Simulation summary

compound; symmetry; case; functional; remark; theoretical band gap [eV]; expt.
(100)-oriented CsAlTe2 surface; C2/c, monoclinic; thickness t = 11.1 Å; DFT-HSE06; -; 2.51; -
BaAg2GeS4; I222; (001) surface, 4.0 Å film; HSE12; -; 3.50; bulk BaAg2GeS4 (I-42m): band gap 2.02 eV (powder, UV-Vis-NIR diffuse reflectance)
LaNi2In; R-3m, rhombohedral; -; DFT-r2SCAN; -; 0.00; -
CdS; P4_2/mnm, tetragonal; -; DFT-HSE06; -; 2.00; CdS (β): band gap 2.5 eV (single crystal)
Zr6MoRh; I4/mmm; (100) surface, 7.0 Å film; r²SCAN+D3(BJ)-ATM; -; 0.00; -
(100)-oriented SrPd2Sb surface; Pnma, orthorhombic; thickness t = 7.8 Å; r²SCAN+SOC; -; 0.00; -
BaSrSnTiO6; F-43m, cubic; -; DFT-HSE06; -; 4.76; -
(100)-oriented Np2Ni2In surface; P4/mbm, tetragonal; thickness t = 3.5 Å; HSEsol; not the ground state; 0.00; -
(110)-oriented BeCdO2 surface; I-42d, tetragonal; thickness t = 9.8 Å; r²SCAN+rVV10; -; 2.11; -
CsOsNO3; Pnma; (010) surface, 10.9 Å film; r²SCAN+D3(BJ)-ATM; -; 3.10; -
BaAu2SnS4; I222; (010) surface, 11.5 Å film; DFT-HSE06; -; 2.48; -
SrPo; Fm-3m, cubic; -; HISS+SOC; -; 1.64; -
(110)-oriented CsSnSb surface; C2/m, monoclinic; thickness t = 8.4 Å; HISS; -; 0.80; -
TiSi3C4; Cm; (010) surface, 4.7 Å film; DFT-HSE06; -; 0.88; -
(001)-oriented Zn2WO4 surface; C2/c, monoclinic; thickness t = 8.7 Å; HISS; doubtful: the cells may differ in a second way, such as a distortion that only some of them made, so their differences needn't come from the stated change; 2.62; -
PtRh4Ni3; Pmm2, orthorhombic; -; DFT-PBEsol; -; 0.00; -
Ba3Ca3Mg2; C2/m; -; DFT-r2SCAN; -; 0.00; -
(110)-oriented TaSi2C3 surface; Cmc2_1, orthorhombic; thickness t = 14.8 Å; optB86b-vdW; -; 0.00; -
MgSc2N; P63/mmc; (10-10) surface, 13.9 Å film; DFT-PBEsol; -; 0.00; -
Fe2Te; P-3m1, trigonal; sheet, layer number N = 1; PBEsol+DMFT; -; 0.00; -
ScAu; -; (110) film, thickness ≈ 14 Å, Mn substituted for the outermost Sc; MS-PBEl; -; 0.00; -
(010)-oriented YPdGa2 surface; Cmcm, orthorhombic; thickness t = 15.0 Å; r²SCAN+D3(BJ); -; 0.00; -
CaAg2GeS4; I222, orthorhombic; -; DFT-PBEsol; doubtful: the gap is so narrow that the bands may be crossed or inverted; 0.11; -
Bi2S2Se; Immm; (010) surface, 8.3 Å film; DFT-HSE06; -; 1.29; -
ordered Hg0.2Zn0.8S0.2Te0.5Se0.3; C2, monoclinic; -; DFT-PBEsol; -; 0.51; -
(110)-oriented Al2NP surface; Pmc2_1, orthorhombic; thickness t = 9.0 Å; DFT-HSE06; -; 2.66; -
Na2CN2; C2/m, monoclinic; -; DFT-PBEsol; -; 3.13; -
CrPtNi3; C2/m; (010) surface, 5.4 Å film; DFT-r2SCAN; -; 0.00; -
LiO; P-6m2, hexagonal; -; HSE12; -; 4.80; LiO (P63/mmc): optical gap 3.0 eV (powder, 295 K, UV/Vis diffuse reflectance)
(010)-oriented TiPtGe2 surface; Pmc2_1, orthorhombic; thickness t = 19.3 Å; DFT-r2SCAN; -; 0.00; -
LaY3S6; P21/m; (010) surface, 7.9 Å film; DFT-PBEsol; -; 1.86; -
Hf2ZrS2Se4; C2/m, monoclinic; sheet, 2-layer-thick film; vdW-DF3-opt2; -; 0.62; -